Calculated properties

PBEsol gives FeSb2 in Pnnm a D$_{calc}$ of 8.590 g/cc, a nearest-neighbor distance averaged over all atoms of 2.526 Å, a lattice parameter a of 5.775 Å, a b lattice parameter of 6.429 Å, a c of 3.118 Å and an average distance from the Sb site to its 4 nearest neighbors of 2.631 Å. When it is measured, the density is 8.16 g/cm³ (loellingite, 298 K) and a = 5.828, b = 6.533, c = 3.196 Å (300 K, synchrotron powder diffraction, on the paper's own axes).